First-principles data

[HSEsol] Ti2Ag [I4/mmm, No. 139]: theoretical band gap E_g = 0.00 eV
[B3LYP] YScCuS2Te2O14 [P1, No. 1]: theoretical band gap E_g = 3.93 eV
[DFT (r2SCAN)] Ti2NbIn [Cmcm, No. 63]: theoretical band gap E_g = 0.00 eV
[hybrid DFT (HSE06)] Zr2Co2Al (100) surface [Immm, No. 71], 4.0 Å film: theoretical band gap E_g = 0.00 eV
[HISS] Rb4SSe (101) surface [P4/mmm, No. 123], 4.5 Å film: theoretical band gap E_g = 2.57 eV
[hybrid DFT (HSE06)] perovskite SrIrO3 [Pnma]: theoretical band gap E_g = 0.00 eV; vs measured: band gap 0 eV (a metal, no gap)
[hybrid DFT (HSE06)] Li3Ba2TaN4 (001) surface [C2/c, No. 15], 4.8 Å film: theoretical band gap E_g = 1.88 eV
[hybrid DFT (HSE06)] MgHg2Te3 [Imm2], (100) surface, 9.2 Å film: theoretical band gap E_g = 1.84 eV
[SG4] CaNbIr2Al (100) surface [I-4m2, No. 119], 6.2 Å film: theoretical band gap E_g = 0.00 eV
[HISS] Tl2Cu2GeTe4 (110) surface [Fmm2, No. 42], 8.3 Å film: theoretical band gap E_g = 1.64 eV
[hybrid DFT (HSE06)] TaNb2As (100) surface [I-4, No. 82], 10.3 Å film: theoretical band gap E_g = 0.00 eV
[hybrid DFT (HSE06)] Zr2SeS [Pc]: theoretical band gap E_g = 0.21 eV
[MS1] orthorhombic barium titanate: theoretical band gap E_g = 2.29 eV; vs measured: BaTiO3 (tetragonal, P4mm): band gap 3.3 eV
[M06-SX] rock-salt magnesium selenide: theoretical band gap E_g = 3.08 eV; vs measured: MgSe (zincblende, F-43m): band gap 4.0 eV
[rev-vdW-DF2] ScIrRuAs2 [F222, No. 22]: theoretical band gap E_g = 0.00 eV
[DFT (LDA)] Ni5SnSe2 [I4/mmm, No. 139], 2D sheet, 2 layers: theoretical band gap E_g = 0.00 eV